[PET-MAD-S 1.6 (machine-learned potential)] tetragonal Ti₅Ru₃ (P4/mmm, no. 123) (remark: without LO-TO splitting): highest optical phonon frequency at Γ = 333 cm⁻¹
[PBEsol] hexagonal IrCo₉ (P6̄m2, no. 187), Pd at the Co position (Pd_Co) (site 1 of 5), 3.7% Pd substitution: lattice parameter a = 2.528 Å, unit-cell parameter c = 20.05 Å, average of the 12 shortest interatomic distances from the doping site = 2.562 Å, relative change in volume per atom = 1.492 %
[r2SCAN] orthorhombic NiSi (Pmmn, no. 59), Sb at the Si position (Sb_Si), 1/16 substitution: D(E) averaged from about 0.4 eV below to about 0.4 eV above EF = 0.327 states/eV per atom
[HSE06] monoclinic Ba₂RuO₂Se₂ (C2/m, no. 12): theoretical maximum gap around the Fermi energy = 1.634 eV, theoretical E_gap (HOMO-LUMO) = 1.634 eV, maximum local spin moment = 1.297 μB
[PBEsol] Zr2NiP2 (P63/mmc): ΔEf = -1.41 eV/atom
[vdW-DF-cx] Ag3Cu (R-3m), (11-20) surface, 7.0 Å film: workfunction = 4.11 eV
[PBEsol+DMFT] hexagonal MnAu₂Al (P6₃/mmc, no. 194), neutral Au-on-Al antisite (Au_Al), 32 atoms/cell: max. long-lived d moment (PM state) = 3.927 μB, largest instantaneous d-electron local moment = 4.003 μB
[r2SCAN] rhombohedral Co (R3̄m, no. 166), (0001)-oriented surface, 14.7 Å thin film: theoretical band gap = 0.00 eV [experiment: bulk Co (P63/mmc): band gap = 0 eV (a metal, no gap)]
[r2SCAN+D3(BJ)-ATM] orthorhombic InGaAl₃N₅ (Imm2, no. 44), neutral In-on-Al antisite (In_Al) (site 1 of 3), 50 atoms/cell: theoretical maximum gap around the Fermi energy = 2.358 eV, theoretical E_gap (HOMO-LUMO) = 2.358 eV
[r2SCAN] orthorhombic Pd₃In (Pmmn, no. 59), Mg at the In position (Mg_In), 1/8 substitution: energy of substitution = 0.10 eV
[HSE06] TaW3Mo4 (Immm), (010) surface, 4.5 Å film: theoretical band gap = 0.00 eV
[r2SCAN] lithium azide (LiN₃) (C2/m, no. 12), (010)-oriented surface, 6.6 Å thin film: conduction band minimum below the vacuum level = 1.71 eV
[rev-vdW-DF2] cubic CaMgScIn (F4̄3m, no. 216), Cd at the Mg position (Cd_Mg), 1/8 substitution (remark: doubtful: it includes the strain energy of another functional's geometry): energy of substitution = -0.50 eV
[r2SCAN+SOC] rhombohedral GeSi₁₂C (R3m, no. 160): D(E) averaged from about 0.4 eV below to about 0.4 eV above EF = 0.042 states/eV per atom
[r2SCAN+SOC] tetragonal Sc₃Ru₂Ga (P4/mmm, no. 123): atomic volume = 17.1 Å3/atom
[LDA] hexagonal VRh₃ (P6₃/mmc, no. 194), neutral Rh-on-vanadium antisite (Rh_V), 24 atoms/cell: D(E) averaged from about 0.4 eV below to about 0.4 eV above EF = 0.893 states/eV per atom
[PBEsol] monoclinic Zr₄Ni₈AlGaSb₂ (C2/m, no. 12): ΔEf = -0.63 eV/atom
[MS-PBEl] CaPdSeO6 (P312), (11-20) surface, 10.0 Å film: ionization potential = 6.20 eV
[PET-OMAD-S (machine-learned potential)] hexagonal CaAuAl (P6̄2m, no. 189): shear modulus (VRH average) = 30.85 GPa, Hill-averaged Young's modulus = 80.68 GPa, elastic tensor component C11 = 102.2 GPa, elastic tensor component C12 = 44.60 GPa, elastic tensor component C13 = 57.69 GPa, elastic tensor component C33 = 106.8 GPa
[r2SCAN] SrMg2CrN4 (Pmn21), (110) surface, 8.8 Å film: surface energy σ = 1.10 J/m^2
[HSE12] tetragonal KLi₂SbSe₄ (I4̄2m, no. 121), (100)-oriented surface, 7.0 Å thin film: conduction band minimum below the vacuum level = 3.51 eV
[HSE06] Ag2Zn2Sn (P4/mbm), (100) surface, 7.8 Å film: workfunction = 4.29 eV
[EV93] Heusler-type Mn₃Si, Sn at the Si position (Sn_Si), 1/8 substitution (remark: doubtful: the result may owe much to the strain of another method's geometry): D(E) averaged from about 0.4 eV below to about 0.4 eV above EF = 0.685 states/eV per atom, spin polarisation near the Fermi level = 90.00 %, maximum local spin moment = 2.855 μB
[PBEsol] CaCrF5 (C2/c), Br substituting for F (site 2 of 3), 1 in 20: total magnetization of the cell = 12 μB, maximum local spin moment = 2.469 μB